Calculated properties

| compound | space group | system | theory | remark | result | experiment |
|---|---|---|---|---|---|---|
| InSc₂N₃ | C2/m | +1.6% biaxial strain in the (001) plane | PBE | - | calculated E_gap 1.0 eV | - |
| ordered Mg₀.₆Zn₀.₄O | R3̄m | - | PBE | - | electron effective mass m* 0.31 m_0 | - |
| CuCo | Pm3̄m | - | PBEsol | - | volume 11 A^3/atom | - |
| Ca₂NF | P3̄m1 | - | r²SCAN | - | electron effective mass m* 0.39 m_0 | - |
| ordered SnS₁.₂₅Se₀.₇₅ | Cm | -1.6% uniaxial strain along [100] | MACE-MPA-0 (machine-learned potential) | - | volume 25 A^3/atom | - |
| PbSe | P6₃/mmc | - | rev-vdW-DF2 | - | calculated lowest direct band-gap energy E_dir 1.127 eV | PbSe (rocksalt, Fm-3m): smallest direct gap 0.29 eV (300 K, direct) |
| P₂Te₂Se | - | two-dimensional structure | HSE06 | - | calculated E_gap 1.0 eV | - |
| InAg₇AuSb | Pm | - | LDA | - | DOS near EF (about ±0.2 eV) 0.297 states/eV per atom | - |
| ordered Sc₀.₇₅Al₀.₂₅N | Cmmm | -1% uniaxial strain along [001] | CHGNet 0.3.0 (machine-learned potential) | without LO-TO splitting | top zone-centre optical mode 608 cm⁻¹ | - |
| AuYOTe | P3m1 | - | MACE-MPA-0 (machine-learned potential) | - | elastic constant C11 74.44 GPa; elastic constant C12 58.55 GPa; elastic constant C13 29.13 GPa; elastic constant C33 81.96 GPa; elastic constant C44 -154.8 GPa | - |
| NiO | R3̄m | +1% biaxial strain in the (11-20) plane | PET-OMat-S (machine-learned potential) | - | E(ε) − E(0) 1.876 meV atom⁻¹; mean biaxial stress (tension positive) 3.167 GPa | - |
| Ga2AlP3 | P3m1 | - | GFN1-xTB (tight binding) | - | volume 22 A^3/atom | - |
| Ti₄MgCoO₈ | F4̄3m | - | PBEsol | - | volume 11 A^3/atom | - |
| Ga₁₆Ni₆PdTa₆ | Fm3̄m | - | PBE | - | volume 15 A^3/atom | - |
| SnSeTe | - | sheet, on the lattice of MoSeTe | RPBE | doubtful | workfunction 5.8 eV | - |
| NiVSi | F4̄3m | - | PET-OMat-S (machine-learned potential) | - | formation energy per atom -0.4 eV per atom | - |
| Al₅GaSb₆ | Pm | +3.38% shear strain between [010] and [100] | PBEsol | - | average nearest-neighbor distance 2.654 angstrom; shortest Sb–X distance (X in the first shell) 2.646 angstrom; longest Sb bond length in the first coordination shell 2.686 angstrom | - |
| CoNaKF₅ | C2/m | - | PBE+U | - | total magnetic moment per atom 0.0 μB per atom | - |
| VCrO₄ | Cmmm | started as Cmmm | rSCAN | - | DOS near EF (about ±0.2 eV) 0.334 states/eV per atom; electron spin polarization in an energy window around EF 100 %; largest on-site spin moment 2.494 Bohr magnetons | VCrO4 (Cmcm): ordered moment 2.1 μB (powder, for Cr, 4.2 K, low-resolution neutron diffraction) |
| ordered W₀.₅Mo₀.₅Se₂ | - | two-dimensional structure, +1.5% uniaxial strain along a shortest lattice vector | GLLB-SC | - | calculated E_gap 2.1 eV | - |
| LiInO | P4/mmm | - | LDA | - | volume 13 A^3/atom | - |
| α-Sn | Fd-3m | - | r²SCAN+rVV10 | without LO-TO splitting | top zone-centre optical mode 194 cm⁻¹ | Sn (alpha (diamond cubic), Fd-3m): highest zone-centre phonon 196.7 cm⁻¹ (film, 300 K, Raman mapping) |
| InAl2N3 | P3m1 | - | r²SCAN | - | static relative permittivity 9 | - |
| HfGeO₄ | Cmmm | - | PBE | - | electron effective mass m* 0.32 m_0 | - |
| Ta2MoCo9 | R3m | - | WC | doubtful: it includes the strain energy of another functional's geometry | formation energy per atom -0.2 eV per atom | - |
| Ta₂AgCuO₆ | R32 | - | MACE-MPA-0 (machine-learned potential) | without LO-TO splitting | top zone-centre optical mode 850 cm⁻¹ | - |
| SnCdHg₄Sr₂ | R3̄m | - | PET-OMAD-S (machine-learned potential) | - | polycrystalline shear modulus in the Voigt-Reuss-Hill approximation 9.16 GPa; VRH-averaged elastic modulus E 25.59 GPa; elastic constant C11 54.97 GPa; elastic constant C12 34.46 GPa; elastic constant C13 31.46 GPa; elastic constant C33 64.59 GPa | - |
| AlBiFe2O6 | R3 | - | PBE | - | density ρ 6.530 g cm⁻³; average nearest-neighbor distance 1.982 angstrom; lattice parameter a 5.258 angstrom; cell length c 14.13 angstrom; ⟨dNN⟩ (Al site, 6-fold coordination) 1.961 angstrom | - |
| HfTa3C4 | Pm-3m | at 7.5 GPa | PET-OMAD-S (machine-learned potential) | - | lowest Γ-point phonon frequency excluding acoustic modes (imaginary reported as negative) 123.9 cm⁻¹ | - |
| CrMoO₅S | Pm | -1.5% biaxial strain in the (001) plane | r²SCAN+rVV10 | - | E(ε) − E(0) 2.461 meV atom⁻¹; mean biaxial stress (tension positive) -1.600 GPa | - |
| TaWGe2 | R-3m | - | PBEsol | - | DOS near EF (about ±0.2 eV) 0.855 states/eV per atom; Fermi velocity averaged over the Fermi surface 3.782 10⁵ m/s | - |
| Pb₃CGe₂ | I4̄m2 | - | PET-OMat-S (machine-learned potential) | - | polycrystalline shear modulus in the Voigt-Reuss-Hill approximation 18.26 GPa; VRH-averaged elastic modulus E 48.53 GPa; elastic constant C11 67.28 GPa; elastic constant C12 35.56 GPa; elastic constant C13 39.47 GPa; elastic constant C33 61.28 GPa | - |